{"compound": "3R-MoSSe", "space_group": "R3m", "system": "-2% biaxial strain in the (0001) plane", "method": "PBE+D3(BJ)", "remark": "without LO-TO splitting", "top optical phonon [cm⁻¹]": 442, "observed": "MoSSe (Janus 2H-type monolayer, P3m1): highest zone-centre phonon = 441 cm⁻¹ (monolayer, 298 K, Raman)"}
{"compound": "Li2MgSn", "space_group": "Fm-3m", "method": "PBEsol", "remark": "without LO-TO splitting", "top optical phonon [cm⁻¹]": 350}
{"compound": "tetragonal lithium scandate", "space_group": "P4_12_12, no. 92", "method": "rigid-ion Morse (force field)", "remark": "without LO-TO splitting", "top optical phonon [cm⁻¹]": 805}
{"compound": "monoclinic SnSiGe2O8", "space_group": "P2/m, no. 10", "system": "+1.12% shear strain between [001] and [010]", "method": "PBE", "remark": "without LO-TO splitting", "top optical phonon [cm⁻¹]": 814}
{"compound": "orthorhombic tantala", "space_group": "Cmmm, no. 65", "method": "MACE-MPA-0 (machine-learned potential)", "remark": "without LO-TO splitting", "top optical phonon [cm⁻¹]": 808}
{"compound": "HfSiC2", "space_group": "P-4m2", "method": "PET-OMat-S (machine-learned potential)", "remark": "without LO-TO splitting", "top optical phonon [cm⁻¹]": 731}
{"compound": "tetragonal platinum monosulfide", "space_group": "P4_2/mmc, no. 131", "method": "rev-vdW-DF2", "remark": "without LO-TO splitting", "top optical phonon [cm⁻¹]": 469}
{"compound": "AlBN2", "space_group": "P3m1", "system": "at 5 GPa", "method": "PBE", "remark": "without LO-TO splitting", "top optical phonon [cm⁻¹]": 1144}
{"compound": "orthorhombic HfZrTi2Si4", "space_group": "Pmm2, no. 25", "method": "MACE-MPA-0 (machine-learned potential)", "remark": "without LO-TO splitting", "top optical phonon [cm⁻¹]": 350}
{"compound": "hexagonal InC", "space_group": "P6_3mc, no. 186", "method": "r2SCAN", "remark": "without LO-TO splitting", "top optical phonon [cm⁻¹]": 567}
{"compound": "tetragonal CdPbS2", "space_group": "P4/mmm, no. 123", "system": "at 4 GPa", "method": "PET-MAD-S 1.6 (machine-learned potential)", "remark": "without LO-TO splitting", "top optical phonon [cm⁻¹]": 187}
{"compound": "germanium monoselenide", "system": "sheet", "method": "PBEsol", "remark": "without LO-TO splitting", "top optical phonon [cm⁻¹]": 283}
{"compound": "Sr3ZrRuO7", "space_group": "I4mm", "method": "SevenNet-l3i5 (machine-learned potential)", "remark": "without LO-TO splitting", "top optical phonon [cm⁻¹]": 657}
{"compound": "Zn2SeTe", "space_group": "R3m", "system": "+2% uniaxial strain along [0001]", "method": "CHGNet 0.3.0 (machine-learned potential)", "remark": "without LO-TO splitting", "top optical phonon [cm⁻¹]": 177}
{"compound": "trigonal ordered Cd0.5Zn0.5Se", "space_group": "P3m1, no. 156", "system": "+1% biaxial strain in the (0001) plane, other dimensions held", "method": "WC", "remark": "without LO-TO splitting", "top optical phonon [cm⁻¹]": 207}
{"compound": "tetragonal ZnSn4SeTe4", "space_group": "I4mm, no. 107", "method": "PET-MAD-S 1.6 (machine-learned potential)", "remark": "without LO-TO splitting", "top optical phonon [cm⁻¹]": 145}
{"compound": "GeSi3", "space_group": "Imm2", "system": "+1.5% biaxial strain in the (010) plane, other dimensions held", "method": "PBEsol", "remark": "without LO-TO splitting", "top optical phonon [cm⁻¹]": 478, "observed": "Si0.75Ge0.25 (diamond-type random alloy, Fd-3m): highest zone-centre phonon = 502 cm⁻¹ (film, 300 K, Raman scattering)"}
{"compound": "rhombohedral ordered In0.5Ga0.5As", "space_group": "R-3m, no. 166", "method": "CHGNet 0.3.0 (machine-learned potential)", "remark": "without LO-TO splitting", "top optical phonon [cm⁻¹]": 101}
{"compound": "Ca2TiPtO6", "space_group": "C2/m", "method": "MACE-MPA-0+D3(BJ) (machine-learned potential)", "remark": "without LO-TO splitting", "top optical phonon [cm⁻¹]": 732}
{"compound": "L12 AlPt3", "system": "on the lattice of FePt3", "method": "SevenNet-0 (machine-learned potential)", "remark": "without LO-TO splitting", "top optical phonon [cm⁻¹]": 175}
{"compound": "tetragonal NbMo3", "space_group": "P4/mmm, no. 123", "method": "SevenNet-0 (machine-learned potential)", "remark": "without LO-TO splitting", "top optical phonon [cm⁻¹]": 193}
{"compound": "tetragonal Cs2RbBr3", "space_group": "I4/mmm, no. 139", "method": "SevenNet-l3i5 (machine-learned potential)", "remark": "without LO-TO splitting", "top optical phonon [cm⁻¹]": 77}
{"compound": "rock-salt ScS", "space_group": "Fm-3m", "system": "+0.75% biaxial strain in the (110) plane", "method": "PBEsol", "remark": "without LO-TO splitting", "top optical phonon [cm⁻¹]": 324}
{"compound": "delta-YH2", "space_group": "Fm-3m", "method": "optB88-vdW", "remark": "without LO-TO splitting", "top optical phonon [cm⁻¹]": 1131}
{"compound": "tetragonal ordered Cd0.5Hg0.5Te", "space_group": "P-4m2, no. 115", "system": "+1% uniaxial strain along [100]", "method": "PBEsol", "remark": "without LO-TO splitting", "top optical phonon [cm⁻¹]": 147}
{"compound": "t-hafnia", "system": "+2% biaxial strain in the (001) plane, other dimensions held", "method": "PET-OMat-S (machine-learned potential)", "remark": "without LO-TO splitting", "top optical phonon [cm⁻¹]": 615, "observed": "unstrained HfO2 (P21/c): highest zone-centre phonon = 773 cm⁻¹ (Raman scattering)"}
{"compound": "hexagonal Na4SrCS", "space_group": "P-6m2, no. 187", "method": "SevenNet-l3i5 (machine-learned potential)", "remark": "without LO-TO splitting", "top optical phonon [cm⁻¹]": 275}
{"compound": "cadmium(II) chloride", "system": "sheet, +0.8% biaxial strain in its plane", "method": "PBEsol", "remark": "without LO-TO splitting", "top optical phonon [cm⁻¹]": 231}
{"compound": "GeSi11", "space_group": "Pmm2", "system": "+3% uniaxial strain along [010], other dimensions held", "method": "PBEsol", "remark": "without LO-TO splitting", "top optical phonon [cm⁻¹]": 495}
{"compound": "rhombohedral ordered Al0.5Ga0.5P", "space_group": "R3m, no. 160", "method": "PET-OMat-S (machine-learned potential)", "remark": "without LO-TO splitting", "top optical phonon [cm⁻¹]": 428}
{"compound": "trigonal ordered Hg0.5Zn0.5Te", "space_group": "P3m1, no. 156", "system": "on the lattice of CdZnTe2", "method": "PET-OMat-S+D3(BJ) (machine-learned potential)", "remark": "without LO-TO splitting", "top optical phonon [cm⁻¹]": 177}
{"compound": "rhombohedral ordered Sc0.5In0.5N", "space_group": "R-3m, no. 166", "system": "+1.2% biaxial strain in the (0001) plane", "method": "PET-OMAD-S (machine-learned potential)", "remark": "without LO-TO splitting", "top optical phonon [cm⁻¹]": 556}